DFT results

compound  space group  case  experimental value  method  remark  result
t-zirconium oxide  -  -  band gap = 5.8 eV (tetragonal)  GW (G₀W₀@PBEsol)  -  computed energy gap 5.67 eV
tetragonal LiFeI4  I-4, No. 82  -  -  PBEsol+U  not the ground state  highest spin moment of any atom 3.826 μ_B
monoclinic Pb5CdS6  C2/m, No. 12  -  -  GGA-PBEsol  doubtful  average electronic part of the relative permittivity 15.83; long-wavelength refractive index n∞ averaged over polarisation directions 3.979
Zr3GeO8  I-42m  -  -  GGA-PBEsol  without LO-TO splitting  maximum zone-center phonon frequency (no LO-TO splitting) 736 1/cm
A15 Ta3Pt  -  -  -  EAM (force field)  -  Poisson's ratio from the Hill-averaged bulk and shear moduli 0.368; isotropic aggregate VP 3.808 km/s; isotropic aggregate VS 1.739 km/s; Debye temperature (elastic) 222.2 K
orthorhombic MgNiZn  Imma, No. 74  using the MgIrZn cell parameters  -  HSE  -  computed energy gap 0.00 eV
rhombohedral V2GaN  R-3m, No. 166  -  -  PBEsol+DMFT  -  maximum long-time d-shell magnetic moment in the paramagnetic phase 0.306 μ_B; instantaneous d-shell moment (maximum over sites) 1.850 μ_B; ratio of the quasiparticle effective mass to the band mass 1.378
trigonal SrLaNi2Sb2  P-3m1, No. 164  -  -  GGA-PBEsol  -  wavenumber of the lowest-lying optical phonon at the Brillouin zone centre (negative if imaginary) 53.07 1/cm
rhombohedral ThCdNAs  R-3m, No. 166  -  -  GGA-PBEsol  -  electron effective mass m* 0.30 m_0
tetragonal PdPtAl4  P4/mmm, No. 123  -  -  HSE  -  computed energy gap 0.00 eV
monoclinic VZnBr4  C2/m, No. 12  -  -  r2SCAN+rVV10  not the ground state  net spin moment 0.50 μB per atom
Mo3S5Te  Cm  -  -  rev-vdW-DF2  -  computed min. direct gap 0.898 eV
tetragonal germanium(IV) sulfide (GeS2)  I-42d, No. 122  -  GeS2 (amorphous, glass): optical gap = 3.2 eV (approximate)  r²SCAN  -  computed energy gap 2.96 eV
trigonal TiNb2Si2C5  P3m1, No. 156  -  -  r2SCAN+SOC  -  density of states N(E) averaged over approximately EF ± 0.2 eV 0.357 states/eV per atom
LiBaAlBi2  I-4m2  -  -  PET-OMat-S (machine-learned potential)  -  bulk elastic modulus 31 GPa
trigonal In5GaSb5As  P3m1, No. 156  -  -  GGA-PBEsol  -  wavenumber of the lowest-lying optical phonon at the Brillouin zone centre (negative if imaginary) 22.90 1/cm
orthorhombic BaMgC4  Cmmm, No. 65  -  -  PET-MAD-S 1.6 (machine-learned potential)  -  enthalpy of formation 0.19 eV/atom
Hg4ZnS4Te  Imm2  on the lattice of Cd4ZnS4Te  -  HSE  -  computed min. direct gap 0.208 eV
tetragonal Y4Si2N  I4/mmm, No. 139  -  -  GGA-PBEsol  -  volume per atom 22.0 A^3/atom
orthorhombic BeCdSeTe  Pmm2, No. 25  +0.5% biaxial strain parallel to (100)  -  GGA-PBEsol  -  volume per atom 24.9 A^3/atom
Cs2LiAuF6  I4/mmm  +6.75% shear strain between [110] and [001]  -  LDA  -  E_strained − E_unstrained 4.833 meV/atom; shear component of the stress tensor 1.442 GPa
triclinic Al6N2P2SbAs  P1, No. 1  -  -  GGA-PBEsol  -  density of states N(E) averaged over approximately EF ± 0.4 eV 0.098 states/eV per atom
rhombohedral hafnium disulphide (HfS2)  R-3m, No. 166  -  HfS2 (hexagonal, P-3m1): density = 6 g/cm³  rVV10  -  length of lattice vector a 3.671 Å; unit-cell parameter c 17.91 Å; theoretical density 5.781 g/cm3; average nearest-neighbour interatomic distance 2.569 Å
tetragonal ordered AgIn0.5Ga0.5Se2  I-4, No. 82  -  AgIn0.5Ga0.5Se2 (alloy, I-42d): band gap = 1.4 eV (optical transmission edge)  TASK  -  computed min. direct gap 1.286 eV
tetragonal SrLi2SiTe4  I-42m, No. 121  -  -  GGA-PBEsol  -  volume per atom 28.9 A^3/atom
TiAl2  Cmmm  -2% biaxial strain in the (100) plane  -  PET-MAD-S 1.6 (machine-learned potential)  -  E_strained − E_unstrained 8.511 meV/atom; average in-plane normal stress (+ tensile, − compressive) -4.485 GPa
hexagonal TiVP  P-62m, No. 189  -  -  MACE-MPA-0 (machine-learned potential)  -  wavenumber of the lowest-lying optical phonon at the Brillouin zone centre (negative if imaginary) 184.3 1/cm
tetragonal Cs5CuO2Te  P4/mmm, No. 123  at 0.5 GPa  -  r2SCAN+D3(BJ)-ATM  without LO-TO splitting  maximum zone-center phonon frequency (no LO-TO splitting) 624 1/cm
tetragonal Ba2CrO4  I4/mmm, No. 139  -  -  GGA-PBEsol  -  theoretical density 6.513 g/cm3; average nearest-neighbour interatomic distance 2.160 Å; length of lattice vector a 3.889 Å; unit-cell parameter c 13.17 Å; mean bond length between the Cr site and its 6 nearest neighbours 1.941 Å
tetragonal MgHfPd  P4/nmm, No. 129  -  -  r²SCAN  -  density of states N(E) averaged over approximately EF ± 0.2 eV 0.519 states/eV per atom
rhombohedral Mg3Cd4S5Se2  R3m, No. 160  -  -  GGA-PBEsol  -  electron effective mass m* 0.17 m_0
tetragonal SrPbP  P4/nmm, No. 129  at 4.5 GPa  -  r²SCAN  -  computed energy gap 0.00 eV